DFT results

DFT (r2SCAN) run on Ca2CuSi [Amm2] finished: reflectance at 450 nm = 36 %, reflectance at 550 nm = 44 %, reflectance at 633 nm = 48 %, reflectance at 650 nm = 47 %
r2SCAN+rVV10 run on BiSe6Sm2Tl3 [C2/m] finished: ΔHf = -1.2 eV/atom
DFT (r2SCAN) run on Ca2FInO3 [P4/nmm] finished: EFG tensor eigenvalue Vzz for In = 10.4 ×10²¹ V/m², electric field gradient asymmetry η at the indium nucleus = 0.00, In quadrupolar coupling constant CQ (absolute value) = 194 MHz, In NQR frequency ν_NQR (highest line) = 32.4 MHz, EFG tensor eigenvalue Vzz for F = 1.09 ×10²¹ V/m², electric field gradient asymmetry η at the fluorine nucleus = 0.00
r2SCAN+rVV10 shifted to the HSE06 gap run on EuSe4Y2 [Pnma] finished: long-wavelength refractive index = 2.50, electronic dielectric constant = 6.26, index of refraction n for 589 nm light = 2.59, long-wavelength Δn = 0.122, Δn(589 nm) = 0.202, photon energy at which the direct absorption coefficient reaches 1 μm⁻¹ = 1.74 eV
r2SCAN+rVV10 run on S3SeSnSr2 [Ama2] finished: K/G = 2.12, compressional wave velocity = 3.71 km/s, speed of sound (transverse waves) = 2.00 km/s, Debye sound velocity vD = 2.23 km/s, θD = 219 K, theoretical minimum κL = 0.47 W/m-K
DFT (r2SCAN) run on C2N4OY2 [C2/c] finished: number of electrons in occupied 2p states per N atom = 3.9, occupied N 2p band center relative to the valence band maximum = -3.16 eV
DFT (r2SCAN) run on LaLi2O4Tl [I-42m] finished: ΔHf = -2.1 eV/atom
DFT (r2SCAN) run on HoCr6Ge6 [Amm2] finished: number of electrons in occupied 5d states per Ho atom = 2.3, centroid of the occupied Ho 5d PDOS (EF = 0) = -3.26 eV, number of electrons in occupied 3d states per Cr atom = 5.1, centroid of the occupied Cr 3d PDOS (EF = 0) = -2.38 eV, number of electrons in occupied 4s states per Ge atom = 1.4, centroid of the occupied Ge 4s PDOS (EF = 0) = -9.07 eV
r2SCAN+rVV10 run on LaICl2 [P21/m] finished: calculated direct gap Eg,dir with spin-orbit coupling included = 2.90 eV
DFT (r2SCAN) run on Nb5V2Mo4 [C2/m] finished: plasma energy ħω_p = 6.24 eV, rms Fermi velocity ⟨v_F²⟩^(1/2) = 5.34 ×10⁵ m/s, ρ0 × λ = 7.28 ×10⁻¹⁶ Ω m², ħω_p,min = 5.52 eV, plasma frequency along the direction where it is highest = 7.22 eV, product of bulk resistivity and mean free path (ρ0λ) along the optimal axis = 5.62 ×10⁻¹⁶ Ω m²
hybrid DFT (HSE06) run on PdCrO2 [R-3m] finished: maximum magnitude of the atomic-sphere moment μ(Cr) = 2.43 Bohr magnetons [observed: ordered moment = 2.2 μB (delafossite, single crystal, for Cr, 2 K, single-crystal neutron diffraction)]
DFT (r2SCAN) run on InNi6Ta [P4/mmm] finished: bulk modulus = 204 GPa
r2SCAN+rVV10 run on As2In2ORb2 [C2/m] finished: ΔHf = -0.9 eV/atom
DFT (r2SCAN) run on IrSc2Si [Amm2] finished: worst-axis ρ0λ = 37.9 ×10⁻¹⁶ Ω m²
r2SCAN+rVV10 run on BiBrO2Ra [Cmcm] finished: electron effective mass m* = 0.70 m_e
DFT (r2SCAN) run on Y2Pt [Pnma] finished: total DOS at the Fermi energy calculated with SOC = 0.95 per eV per atom, cohesive energy Ec including the spin-orbit interaction = 5.43 eV/atom